First-principles data

With HSEsol, we obtain for K3NaSn3Se8 in P4/nbm, tetragonal a calculated minimum direct energy gap of 2.44 eV.

Calculations on Tl2S in R3 with MS2 yield a calculated minimum direct energy gap of 1.12 eV. As measured, it has a band gap of 1.12 eV (anti-CdI2-type superstructure, optical absorption).

With PBE0, we obtain for CsBiGeS4 in P21/c a calculated minimum direct energy gap of 3.73 eV.

Calculations on Sr2CaWO6 in P21/c, monoclinic with HSE06+D3 yield a calculated minimum direct energy gap of 4.81 eV. As measured, it has an optical gap of 3.6 eV (at room temperature, from the onset of optical absorption).

With vdW-DF-cx, we obtain for Ba2ZrS4 in I4/mmm a calculated minimum direct energy gap of 0.64 eV.

With evGW0, we obtain for o-silicon monophosphide (on the r2SCAN+rVV10 structure) a calculated minimum direct energy gap of 2.33 eV. In experiments on SiP (Cmc21), the band gap is 1.71 eV.

Calculations on LiSrBO3 in P21/c, monoclinic with vdW-DF3-opt2 yield a calculated minimum direct energy gap of 4.75 eV.

With an optimally tuned hybrid, we obtain for Na2Ti3O7 in P21/m (on the r2SCAN structure) a calculated minimum direct energy gap of 5.61 eV. As measured, Na2Ti3O7 (P21/m) has an optical gap of 3.7 eV (pristine, undoped, UV-vis diffuse reflectance).

With G0W0@r²SCAN, we obtain for Ba2B6O9(OH)4 in P21 (on the r2SCAN structure) a calculated minimum direct energy gap of 8.69 eV.

With DD-RSH-CAM with spin-orbit coupling, we obtain for c-trizirconium tetranitride in I-43d, cubic (on the r2SCAN structure) a calculated minimum direct energy gap of 1.41 eV. In the lab, Zr3N4 (I-43d) shows a band gap of 1.6 eV (cubic Th3P4 type, direct; spectroscopy combined with theory, soft X-ray spectroscopy).

Calculations on chalcopyrite CuInS2 in I-42d (on the r2SCAN structure) with DD-r²SCANH with spin-orbit coupling yield a calculated minimum direct energy gap of 1.05 eV. In experiments on CuInS2 (I-42d), the band gap is 1.5 eV (chalcopyrite, 298 K).

Calculations on monoclinic zinc diarsenide with rVV10 yield a calculated minimum direct energy gap of 0.06 eV. When it is measured, the band gap is 0.92 eV.

With r²SCAN0, we obtain for LiBO2 in P21/c a calculated minimum direct energy gap of 8.64 eV. Measurements on it find an optical gap of 7.56 eV (vacuum-UV transmission cutoff).

Calculations on Ag2In2GeSe6 in Cc with rev-vdW-DF2 yield a calculated minimum direct energy gap of 0.26 eV. In experiments on it, the band gap is 1.55 eV (300 K, optical absorption edge).

Calculations on CsDyZnTe3 in Cmcm, orthorhombic with HSE06 hybrid DFT (remark: 4f levels left out) yield a calculated minimum direct energy gap of 2.15 eV. In the lab, CsDyZnTe3 (Cmcm) shows a band gap of 2.12 eV (approximate value).

Calculations on CsCl-type caesium bromide (on the r2SCAN+rVV10 structure) with DD-RSH-CAM with spin-orbit coupling yield a calculated minimum direct energy gap of 7.32 eV. Experiment gives it a band gap of 7.3 eV (CsCl type, mostly low-temperature values).